## In₁₂CuAg₂Au (space group No. 25)
DFT (r2SCAN) results
cell parameter a: 4.682 angstrom
unit-cell parameter b: 5.974 angstrom
c: 14.00 angstrom
crystal density: 7.863 g cm⁻³
average distance from each atom to its closest neighbor: 2.788 angstrom
d_min(Au–first shell): 2.785 angstrom

## Ga2SeS (space group P63mc), +0.75% biaxial strain in the (0001) plane
PBE+D3(BJ) results
out-of-plane strain ε⊥ for the (0001) orientation: -0.377 %

## Co₂Pt₂GeSi₃ (space group No. 6)
WC results
remark: doubtful: it includes the strain energy of another functional's geometry
E_f: -0.62 eV/atom

## V2SSe2 (space group P-3m1), at 2 GPa
DFT-LDA results
remark: doubtful: the run may have ended in a false, metastable or unconverged electronic or spin state
net spin moment: 0.28 μ_B/atom

## NiPtGe₂ (space group No. 26), -1.2% strain applied along the [010] axis
PET-OMat-S (machine-learned potential) results
mean atomic volume: 15.2 Å³ per atom

## cubic double perovskite AlSr₂SbO₆, uniaxial [110] strain of +2.25%, laterally clamped
HSE06@PBE results
theoretical lowest direct band-gap energy E_dir: 3.349 eV

## hexagonal zinc selenide, +3% biaxial strain in (0001), no Poisson relaxation
PBEsol+D3 results
theoretical band gap: 1.24 eV
lab value: unstrained ZnSe (wurtzite, P63mc): band gap 2.8 eV

## Ca2NCl (space group R-3m), -1% uniaxial strain along [0001]
PBE+D3(BJ) results
theoretical lowest direct band-gap energy E_dir: 2.383 eV

## Ni₂HfSi₂ (space group No. 139), (100) biaxial strain, ε = +2%
DFT (PBEsol) results
mean atomic volume: 13.5 Å³ per atom

## WAl5 (space group P6322)
EAM (force field) results
mean atomic volume: 16.9 Å³ per atom

## PtSSe, isolated sheet, in-plane εxx = εyy = -0.8%
rev-vdW-DF2 results
energy difference ΔE with respect to the unstrained lattice: 1.491 meV atom⁻¹
average in-plane stress (tensile positive): -0.801 N/m

## monoclinic Li2ZrO3 (space group C2/c)
DFT (PBE) results
cell parameter a: 5.446 angstrom
unit-cell parameter b: 9.077 angstrom
c: 5.451 angstrom
crystal density: 4.089 g cm⁻³
average distance from each atom to its closest neighbor: 2.083 angstrom
conventional unit cell angle β: 112.6 °
lab value: a = 5.422, b = 9.022, c = 5.419 Å (neutron powder diffraction, on the paper's own axes), density 4.15 g/cm³

## ordered Sn₀.₅Si₀.₅O₂ (space group No. 150)
DFT (PBEsol) results
directional harmonic mean hole mass ⟨1/mh*⟩⁻¹: 1.526 m0

## NiSi2 (space group Fm-3m), +1.5% uniaxial strain along [001]
PET-MAD-S 1.6 (machine-learned potential) results
energy difference ΔE with respect to the unstrained lattice: 1.603 meV atom⁻¹
uniaxial normal stress (compression negative): 2.638 GPa

## Al₄CuRu (space group No. 123), P = 2.5 GPa
WC results
electronic density of states near the Fermi level (within about 0.2 eV): 0.339 states/eV per atom

## MgHg₂S₂Se (space group No. 119)
PET-OMAD-S (machine-learned potential) results
GH: 15.26 GPa
polycrystalline Young's modulus (Hill): 41.88 GPa
C11: 81.99 GPa
C12: 35.84 GPa
C13: 48.97 GPa
C33: 60.35 GPa